Rb2In2(Te4O10)(TeO3)2 (P-1): theory against experiment

Volume. Calculations give 17.46 Å³/atom with optB88-vdW, 17.27 Å³/atom with HSEsol, 17.33 Å³/atom with GGA-PBEsol, 18.54 Å³/atom with GGA-PBE, 19.6 Å³/atom with BLYP, 17.76 Å³/atom with r²SCAN, 17.5 Å³/atom with PBE+D3, 18.93 Å³/atom with B3LYP, 17.19 Å³/atom with r2SCAN+rVV10, 16.4 Å³/atom with DFT-LDA, 18.1 Å³/atom with PBE0, 17.2 Å³/atom with vdW-DF-cx, 18.13 Å³/atom with HSE and 20.14 Å³/atom with RPBE. Experiment gives 17.27 Å³/atom (298 K, diffraction).